Calculated properties

Task: estimate the PBEsol result for OsGe2 (C2/m, #12).
Answer: unit-cell edge length a 8.997 Å, b-axis lattice constant 3.089 Å, unit-cell edge length c 7.666 Å and angle β between lattice vectors a and c 119.15 deg

Task: estimate the r2SCAN+rVV10 result for Li2EuGeS4 (I-42m, #121).
Answer: unit-cell edge length a 6.515 Å and unit-cell edge length c 7.613 Å
Measurements on it find a = 6.545, c = 7.696 Å.

Task: estimate the optB86b-vdW result for LaCu2 (P6/mmm, #191).
Answer: unit-cell edge length a 4.309 Å and unit-cell edge length c 3.798 Å
In the lab, it shows a = 4.345, c = 3.819 Å (diffraction).

Q: What does r2SCAN+D4 give for Ba2V4Te3O18 (C2/c, #15)?
A: The unit-cell edge length a is 19.777 Å, the b-axis lattice constant is 5.598 Å, the unit-cell edge length c is 14.767 Å and the angle β between lattice vectors a and c is 98.99 deg.

Task: estimate the HSEsol result for B2 TiRu.
Answer: unit-cell edge length a 3.032 Å
Measurements on TiRu (Pm-3m) find a = 3.067 Å (B2).

Q: What does revPBE give for K3GdF6 (P21/c, #14)?
A: The unit-cell edge length a is 6.587 Å, the b-axis lattice constant is 6.805 Å, the unit-cell edge length c is 11.500 Å and the angle β between lattice vectors a and c is 124.35 deg.
As measured, it has a = 6.376, b = 6.592 Å (single crystal, single-crystal X-ray diffraction, on the paper's own axes).

Task: estimate the vdW-DF3-opt2 result for ZrPt (Cmcm, #63).
Answer: unit-cell edge length a 3.425 Å, b-axis lattice constant 10.354 Å and unit-cell edge length c 4.286 Å

Task: estimate the rVV10 result for La3Te4 (I-43d, #220).
Answer: unit-cell edge length a 9.793 Å
As measured, La3Te4 (I-43d) has a = 9.619 Å (diffraction).